Simulation summary

With GGA-PBEsol, we obtain for NiRu [P4/mmm] (remark: without LO-TO splitting) a top zone-centre optical mode of 243 cm⁻¹.
With PET-MAD-S 1.6 (machine-learned potential), we obtain for Ti3AlGe [Pm-3m] (remark: without LO-TO splitting) a top zone-centre optical mode of 492 cm⁻¹.
Calculations on rock-salt LaSe [Fm-3m] with DFT-LDA (remark: without LO-TO splitting) yield a top zone-centre optical mode of 193 cm⁻¹.
With r²SCAN, we obtain for rutile-type osmium dioxide (ε_biax = +1% in the (001) plane) (remark: without LO-TO splitting) a top zone-centre optical mode of 699 cm⁻¹. In experiments on unstrained OsO2 (P42/mnm), the highest zone-centre phonon is 726 cm⁻¹ (single crystal, polarized Raman).
Calculations on CsCl-type MgY (uniaxially strained by +0.8% along [110]) with GGA-PBEsol (remark: without LO-TO splitting) yield a top zone-centre optical mode of 230 cm⁻¹.
With PET-OMAD-S (machine-learned potential), we obtain for ordered Ge0.125Si0.875 [P3m1] (remark: without LO-TO splitting) a top zone-centre optical mode of 493 cm⁻¹.
With PET-OMAD-S (machine-learned potential), we obtain for HfZr2CN2 [P3m1] (remark: without LO-TO splitting) a top zone-centre optical mode of 601 cm⁻¹.
With PET-OMat-S (machine-learned potential), we obtain for WMoC [P3m1] (same cell size and shape as HfMoC) (remark: without LO-TO splitting) a top zone-centre optical mode of 549 cm⁻¹.
Calculations on potassium lanthanum sulfide [R-3m] (external pressure of 4.5 GPa) with GGA-PBEsol (remark: without LO-TO splitting) yield a top zone-centre optical mode of 258 cm⁻¹.
With GGA-PBEsol, we obtain for PbFBr [P4/nmm] (remark: without LO-TO splitting) a top zone-centre optical mode of 262 cm⁻¹.
With GGA-PBEsol, we obtain for half-Heusler ScNiSb (external pressure of 7.5 GPa) (remark: without LO-TO splitting) a top zone-centre optical mode of 274 cm⁻¹.
With GGA-PBEsol, we obtain for 2H delafossite silver aluminate (external pressure of 4 GPa) (remark: without LO-TO splitting) a top zone-centre optical mode of 801 cm⁻¹. Experiment gives AgAlO2 (3-layer polytype, R-3m) at ambient pressure a highest zone-centre phonon of 711 cm⁻¹ (powder, Raman).
With GGA-PBEsol, we obtain for B2NAs [P-4m2] (at 3 GPa) (remark: without LO-TO splitting) a top zone-centre optical mode of 847 cm⁻¹.
With GGA-PBEsol, we obtain for antifluorite Rb2S [Fm-3m] (at 8 GPa) (remark: without LO-TO splitting) a top zone-centre optical mode of 231 cm⁻¹.
With PET-OMat-S (machine-learned potential), we obtain for HfRuPtSi2 [I-4m2] (remark: without LO-TO splitting) a top zone-centre optical mode of 558 cm⁻¹.
Calculations on InGaAl2N4 [I-4] with GGA-PBEsol (remark: without LO-TO splitting) yield a top zone-centre optical mode of 708 cm⁻¹.
Calculations on palladium ditelluride [P-3m1] (ε_biax = +1.2% in the (0001) plane) with GGA-PBEsol (remark: without LO-TO splitting) yield a top zone-centre optical mode of 180 cm⁻¹.
With GGA-PBEsol, we obtain for B1 barium selenide (remark: without LO-TO splitting) a top zone-centre optical mode of 107 cm⁻¹. Experimentally, BaSe (Fm-3m) has a highest zone-centre phonon of 100 cm⁻¹ (infrared reflection TO mode).
Calculations on AlBP2 [P-4m2] with GGA-PBEsol (remark: without LO-TO splitting) yield a top zone-centre optical mode of 666 cm⁻¹.
With PET-OMAD-S (machine-learned potential), we obtain for hexagonal close-packed yttrium (external pressure of 4 GPa) (remark: without LO-TO splitting) a top zone-centre optical mode of 140 cm⁻¹.
Calculations on ordered Ta0.5Nb0.5C [P-3m1] with MACE-MPA-0 (machine-learned potential) (remark: without LO-TO splitting) yield a top zone-centre optical mode of 585 cm⁻¹.
Calculations on fluorite-type cobalt disilicide [Fm-3m] (external pressure of 20 GPa) with GFN1-xTB (tight binding) (remark: without LO-TO splitting) yield a top zone-centre optical mode of 424 cm⁻¹.
Calculations on ordered Nb0.75Ta0.25N [P-6m2] with r²SCAN (remark: without LO-TO splitting) yield a top zone-centre optical mode of 674 cm⁻¹.
Calculations on B2 PdCu [Pm-3m] with DFT-LDA (remark: without LO-TO splitting) yield a top zone-centre optical mode of 230 cm⁻¹.